Simulation summary

According to HSE06, Zn2HgCd3Te3Se3 [Cm] has a volume of 30.0 Å³/atom.
According to r2SCAN0, Na2SiSeO6 [R3] ((11-20) in-plane biaxial strain of +1.5%) has a volume of 10.5 Å³/atom.
At the PET-MAD-S 1.6 (machine-learned potential) level, In5As4Sb [R3m] (-1.5% uniaxial deformation along [11-20]) shows a volume of 29.5 Å³/atom.
At the r²SCAN level, YLaRbKTe4 [P2/m] ((001) in-plane biaxial strain of +1.6%) shows a volume of 39.4 Å³/atom.
At the PBEsol level, NiAs-type ScTe [P63/mmc] (+2% biaxial strain in the (11-20) plane) shows a volume of 25.1 Å³/atom.
According to r²SCAN, ThCdK2Te3S [Pm] has a volume of 36.2 Å³/atom.
At the HSE03 level, Ni5Co [P4/mmm] (-1.6% uniaxial deformation along [110]) shows a volume of 11.0 Å³/atom.
At the r2SCAN-L level, AlGa4N4As [I-4m2] (at 10 GPa) shows a volume of 12.4 Å³/atom.
According to AM05, tetragonal rutile vanadium dioxide (at 4.5 GPa) has a volume of 9.5 Å³/atom. When VO2 (P42/mnm) at ambient pressure is measured, the volume is 9.77 Å³/atom (diffraction).
At the optB88-vdW level, PNO2F6 [C2/m] shows a volume of 10.7 Å³/atom.
At the PBEsol level, Mg2Hg2Se3Te [P3m1] (-1% biaxial strain in the (0001) plane) shows a volume of 28.8 Å³/atom.
At the PBEsol level, mercury sulfide (HgS) [Pmmn] shows a volume of 27.9 Å³/atom. Measurements on HgS (F-43m) find a volume of 25.05 Å³/atom (diffraction).
According to PBEsol, Hg4SeTe3 [P3m1] has a volume of 33.1 Å³/atom.
According to PBEsol, Y4AsN3 [Pm-3m] has a volume of 16.9 Å³/atom.
At the MACE-MPA-0 (machine-learned potential) level, SrNi2Si2 [I4/mmm] (-1.2% biaxial strain in the (001) plane) shows a volume of 16.8 Å³/atom.
According to r2SCAN+rVV10, Zn4MgTe5 [I-4m2] has a volume of 29.1 Å³/atom.